DFT results

According to DFT (r2SCAN), Ba4PbSeI2 (P2/m) ((001) biaxial strain, ε = -3%) has a volume of 43.0 A^3/atom.
At the hybrid DFT (HSE06) level, Ag3AuCd2Ge2S4Se4 (C2) shows a volume of 25.1 A^3/atom.
According to DFT-PBEsol, C6H8FNO2 (P41) has a calculated direct band gap of 5.297 eV.
According to DFT (r2SCAN), Nb2CoAl3 (R-3m) has a mean density of states in a window of roughly ±0.2 eV centred on EF of 0.774 states/eV per atom, a Voigt–Reuss–Hill shear modulus of 111.4 GPa, an isotropic Young's modulus in the Voigt–Reuss–Hill (VRH) scheme of 275.1 GPa, an elastic stiffness coefficient c11 of 315.9 GPa, an elastic stiffness coefficient c12 of 84.79 GPa and an elastic stiffness coefficient c13 of 110.8 GPa.
At the MACE-MPA-0 (machine-learned potential) level, NbMnGa (I4mm) shows a B0 of 134 GPa.
According to HISS, CuFe2IO6 (R3) (remark: not the ground state) has a largest local magnetic moment (spin contribution) of 4.256 μ_B.
At the vdW-DF3-opt2 level, Ag2CdGeS4 (I-42m) shows a calculated direct band gap of 0.332 eV. As measured, Ag2CdGeS4 (Pna21) has a band gap of 2.32 eV (UV/vis/NIR diffuse reflectance).
At the DFT (r2SCAN) level, Mg2Ni3As (R-3m) shows a mean density of states in a window of roughly ±0.2 eV centred on EF of 0.506 states/eV per atom.
At the r²SCAN+SOC level, Pd5Cu3 (P4/mmm) shows a mean density of states in a window of roughly ±0.2 eV centred on EF of 0.923 states/eV per atom.
At the optB88-vdW level, Sr3As2 (Fdd2) shows a volume of 36.7 A^3/atom.
According to DFT (r2SCAN), Hf2SiGe (Pmmm) has a volume of 18.1 A^3/atom.
At the hybrid DFT (HSE06) level, Pd7Al3 (C2/m) ((010) biaxial strain, ε = -0.8%) shows a mean density of states in a window of roughly ±0.2 eV centred on EF of 0.227 states/eV per atom, an E_strain of 1.304 meV/atom and a mean in-plane stress σ∥ (positive = tensile) of -1.771 GPa.
At the DFT (r2SCAN) level, GaAl6N4As3 (R3m) shows a mean density of states in a window of roughly ±0.4 eV centred on EF of 0.105 states/eV per atom.
According to DFT-PBEsol, Y3Ru2Pb (P4/mmm) has a mean density of states in a window of roughly ±0.2 eV centred on EF of 0.606 states/eV per atom.
According to r²SCAN+D3(BJ), Ga6Al2Se5S3 (P3m1) (-1.5% biaxial strain in the (0001) plane) has a me* of 0.72 m0.
According to PET-OMAD-S (machine-learned potential), LuScNb2Si2 (Pmma) (remark: doubtful: the cells may differ in a second way, such as a distortion that only some of them made, so their differences needn't come from the stated change) has an energy per atom referenced to the P4mm atomic arrangement of -0.684 meV/atom.
According to DFT-PBEsol, Hg3SnSe3Te (Amm2) (remark: without LO-TO splitting) has a highest Γ-point phonon frequency of 153 cm-1.
At the DFT-PBEsol level, MgCoIrSn (F-43m) ((110) biaxial strain, ε = +1.5%) shows a volume of 15.0 A^3/atom.
According to DFT-PBEsol, M'-type lutetium tantalate has a volume of 11.8 A^3/atom. When it is measured, the volume is 11.92 Å³/atom (diffraction).
According to hybrid DFT (HSE06), NbFeAs (P-62m) (remark: not the ground state; doubtful: it relaxed to a cell whose proportions differ from the given one's by over 8%) has a net magnetic moment μ of 0.88 μ_B/atom.
At the DFT (r2SCAN) level, Tl2TeO4 (I4/mmm) shows a B0 of 48 GPa.
According to rigid-ion Morse (force field), A-type gadolinium oxide has a volume of 14.9 A^3/atom. When Gd2O3 (Ia-3) is measured, the volume is 15.80 Å³/atom (293 K, diffraction).
According to r²SCAN+D3(BJ), C4H11NO2Te (Pmn21) has a directionally averaged hole effective mass (harmonic mean) of 1.538 m0.
At the HSE06+D3 level, FeGaI6 (Cm) (at a pressure of 1 GPa) shows a distance from Ga to its farthest first-shell neighbor of 2.653 Å and a change in cell volume of -13.61 %.